Formula	Space group	System	Method	Remark	Result	observed
NiSeO3	Pnma	-	r²SCAN+U+rVV10	-	magnetic moment 0.00 μB/atom	-
Mg3Ni7As4	C2/m	-	PBEsol+DMFT at 600 K with a fixed double counting, paramagnetic	-	paramagnet's gap by DMFT 0.0 eV; mass enhancement by DMFT 1.35; electronic heat capacity coefficient γ by DMFT, per formula unit 24.9 mJ/(mol K²); largest instantaneous local moment along one axis by DMFT 0.98 μB; paramagnet's largest lasting local moment along one axis by DMFT 0.10 μB	-
FeNiSi	Pnma	-	r2SCAN meta-GGA	-	density 7.10 g/cm³; energy above competing phases 113 meV/atom; cohesive energy 4.94 eV/atom; states at Fermi level 0.49 per eV per atom	-
Y2SiS	R-3m	-	r²SCAN+rVV10	-	magnetic moment 0.00 μB/atom	-
alpha-B2O3	P3121	(01-11) surface	r2SCAN meta-GGA	-	ionization potential 8.48 eV	-
Fe5GeB2	I4/mcm	(103) surface	r2SCAN meta-GGA	-	surface energy 2.12 J/m2	-
D022-Al3Mg	I4/mmm	-	DFT (PBEsol)	-	volume 17.5 Å³/atom	-
Co2Ge4Sm3(001) surface	C2/m	-	r2SCAN meta-GGA	-	surface energy 1.13 J/m2	-
AgGe	I4/mmm	-	r2SCAN meta-GGA	-	volume 24.6 Å³/atom	-
Cs2Ba2O3	R-3m	-	AFQMC on cohesion (against r²SCAN)	-	correction by AFQMC to the cohesive energy -0.06 eV per atom	-
BiTi8O7	Cmmm	-	r2SCAN meta-GGA	-	volume 12.4 Å³/atom	-
LaPPt3	I4mm	-	r2SCAN meta-GGA	-	volume 18.3 Å³/atom	-
B2InO6Sc	R-3	-	r2SCAN meta-GGA	-	bulk modulus 175 GPa	-
Co8ZnZr3	R3m	-	r2SCAN meta-GGA	-	volume 13.4 Å³/atom	-
B2Hf2Zn	Cmmm	-	r2SCAN meta-GGA	-	shear modulus 137 GPa; Young's modulus 325 GPa	-
TiTaN	P3m1	-	r2SCAN meta-GGA	-	shear modulus 134 GPa; Young's modulus 341 GPa	-
Ba2IrN2	I4/mmm	-	r2SCAN meta-GGA	-	magnetic moment 0.13 μB/atom	-
CoF6Sr	R-3m	-	the RPA on formation and cohesion (on r²SCAN's orbitals)	from ferromagnetic hcp Co and F2 molecules	formation energy by the RPA -2.61 eV per atom	-
Cu2SnTh2	Cmmm	-	r²SCAN+rVV10	-	volume 22.6 Å³/atom	-
O3TmV	Pnma	-	r2SCAN meta-GGA	-	density 8.17 g/cm³; energy above competing phases -27 meV/atom	-
IrN2Sr2	I4/mmm	-	r2SCAN meta-GGA	-	bulk modulus 77 GPa	-
Ba3CrO5	I4/mcm	-	HSE06 hybrid DFT	-	calculated least direct gap 3.24 eV	-
BaF7GaMn	C2/c	-	r²SCAN+U	-	volume 13.3 Å³/atom	volume = 13.45 Å³/atom (293 K, diffraction)
Bi3InSe6	R3m	-	HSE06 hybrid DFT	-	calculated band gap 0.97 eV	Bi1.5In0.5Se3 (alloy, R-3m): band gap = 0.6 eV (film, optical)